{"compound": "monoclinic ZrSn2S2Te2Se2", "space_group": "C2/m, no. 12", "method": "rev-vdW-DF2", "volume [Å³ per atom]": 28}
{"compound": "triclinic C8H8O2Te2", "space_group": "P-1, no. 2", "system": "under an applied pressure of 6 GPa", "method": "rVV10", "volume [Å³ per atom]": 9}
{"compound": "trigonal La9Ni2Sn3", "space_group": "P-3m1, no. 164", "method": "r²SCAN", "volume [Å³ per atom]": 31}
{"compound": "Pr4Ni4CuAs8", "space_group": "Amm2", "method": "GGA-PBE", "volume [Å³ per atom]": 19}
{"compound": "hexagonal InN", "space_group": "P-6m2, no. 187", "method": "SevenNet-l3i5 (machine-learned potential)", "volume [Å³ per atom]": 14, "experimental value": "InN (P63mc): volume = 15.39 Å³/atom (diffraction)"}
{"compound": "rhombohedral Mg7Se5Te2", "space_group": "R3m, no. 160", "method": "GGA-PBEsol", "volume [Å³ per atom]": 28}
{"compound": "monoclinic HfZr2PdNi3As4", "space_group": "Pm, no. 6", "method": "r²SCAN", "volume [Å³ per atom]": 16}
{"compound": "GeSiC", "space_group": "Ima2", "system": "at 9 GPa", "method": "GFN1-xTB (tight binding)", "remark": "doubtful: it relaxed to a cell whose proportions differ from the given one's by over 8%", "volume [Å³ per atom]": 13}
{"compound": "tetragonal KMg4PAs2", "space_group": "P4/mmm, no. 123", "system": "under an applied pressure of 2 GPa", "method": "PET-OMAD-S (machine-learned potential)", "volume [Å³ per atom]": 23}
{"compound": "orthorhombic La2InTe", "space_group": "Imma, no. 74", "method": "MACE-MPA-0 (machine-learned potential)", "volume [Å³ per atom]": 35}
{"compound": "hexagonal BaAg2", "space_group": "P6/mmm, no. 191", "method": "GGA-PBEsol", "volume [Å³ per atom]": 28, "experimental value": "BaAg2 (Imma): volume = 27.99 Å³/atom (293 K, diffraction)"}
{"compound": "triclinic C10H12N2O8Se2", "space_group": "P-1, no. 2", "method": "HSE06+D3", "volume [Å³ per atom]": 11}